Calculated properties

When orthorhombic ordered Ga0.5Al0.5N (Pmc21) is calculated with r²SCAN, the volume is 11 Å³ per atom.

When Pb4BeS4Se (Cm) is calculated with PBEsol, the volume is 25 Å³ per atom.

We ran PBE+SOC on orthorhombic CaHgAsI (Pmm2) and found that its volume is 40 Å³ per atom.

In experiments on unstrained WO3 (P21/c), the volume is 13.22 Å³/atom (diffraction). When monoclinic WO3 (P21/c) (-2.4% uniaxial strain along [100]) is calculated with PBE, the volume is 14 Å³ per atom.

We ran LAK on orthorhombic BaCaTi2O6 (Cmcm) and found that its volume is 12 Å³ per atom.

We ran PET-OMat-S (machine-learned potential) on MnPdNiIn (F-43m) and found that its volume is 15 Å³ per atom.

When rhombohedral ordered CoGe0.25Si0.75 (R3) (+0.5% (0001) biaxial strain) is calculated with MACE-MPA-0 (machine-learned potential), the volume is 11 Å³ per atom.

When rhombohedral RhIrNiAl (R3m) is calculated with SevenNet-l3i5 (machine-learned potential), the volume is 13 Å³ per atom.

We ran PET-OMAD-S (machine-learned potential) on monoclinic Nb2TiRe (P2/m) (+2.4% (001) biaxial strain) and found that its volume is 17 Å³ per atom.

When orthorhombic CsRbAu2O4 (Amm2) is calculated with LDA (remark: doubtful: it relaxed to a cell whose proportions differ from the given one's by over 8%), the volume is 21 Å³ per atom.

When SnSi3O8 (Fmm2) is calculated with PBEsol, the volume is 20 Å³ per atom.

When cubic LiMg2Pd (Fm-3m) is calculated with r²SCAN, the volume is 17 Å³ per atom.

When hexagonal VMo2C3 (P-6m2) is calculated with SevenNet-l3i5 (machine-learned potential), the volume is 10 Å³ per atom.

When hexagonal La5Pb3 (P63/mcm) is calculated with PET-OMAD-S (machine-learned potential) (remark: doubtful: it relaxed to a cell whose proportions differ from the given one's by over 8%), the volume is 33 Å³ per atom.

When orthorhombic ScBSb2 (Pmma) is calculated with LDA, the volume is 21 Å³ per atom.

When InGaSe2 (I222) is calculated with r²SCAN, the volume is 26 Å³ per atom.

In the lab, Si (Ia-3) shows a volume of 18.26 Å³/atom (diffraction). We ran GFN1-xTB (tight binding) on silicon-III and found that its volume is 20 Å³ per atom.

In the lab, ZrO2 (P42/nmc) shows a volume of 11.13 Å³/atom (diffraction). We ran PBE on t-zirconium dioxide and found that its volume is 12 Å³ per atom.

In the lab, unstrained SnTe (Fm-3m) shows a volume of 31.55 Å³/atom (diffraction). When rock salt tin(II) telluride (Fm-3m) (+3% (001) biaxial strain) is calculated with SevenNet-0 (machine-learned potential), the volume is 35 Å³ per atom.

When orthorhombic ordered Sn0.5Ge0.5 (Pmma) is calculated with PBE, the volume is 30 Å³ per atom.

We ran PBEsol on hexagonal LaYH6O6 (P-6) (+2.4% (0001) biaxial strain) and found that its volume is 9 Å³ per atom.

We ran PBE on CuAu-ordered In0.5Ga0.5P and found that its volume is 24 Å³ per atom.

We ran PBEsol on cubic CdSn3O4 (Pm-3m) and found that its volume is 15 Å³ per atom.

We ran PET-OMat-S (machine-learned potential) on PtCo2NiSi4 (Pm) and found that its volume is 13 Å³ per atom.

When hexagonal NiCuAl6 (P-6m2) (under 3 GPa) is calculated with MACE-MPA-0 (machine-learned potential), the volume is 15 Å³ per atom.

When orthorhombic Ga2AlPAs2 (Imm2) (uniaxial strain ε = +2.4% along [001]) is calculated with PET-OMat-S+D3(BJ) (machine-learned potential), the volume is 22 Å³ per atom.

We ran LDA on monoclinic ordered Sn0.25Ge0.75Se (Pm) (uniaxial strain ε = -0.75% along [010]) and found that its volume is 22 Å³ per atom.

We ran PBE on tetragonal Ba3TaZr2O9 (P4/mmm) and found that its volume is 15 Å³ per atom.

In the lab, NiSi (Pnma) shows a volume of 12.10 Å³/atom (diffraction). We ran PBE on CsCl-type nickel monosilicide and found that its volume is 11 Å³ per atom.

In experiments on Cu2ZnGeSe4 (I-42m), the volume is 21.73 Å³/atom (diffraction). We ran PBEsol on stannite copper zinc germanium selenide (I-42m) and found that its volume is 22 Å³ per atom.

When rhombohedral Bi2CoAlO6 (R3) is calculated with r²SCAN, the volume is 11 Å³ per atom.

We ran SevenNet-0 (machine-learned potential) on monoclinic TiMoCN (Cm) and found that its volume is 11 Å³ per atom.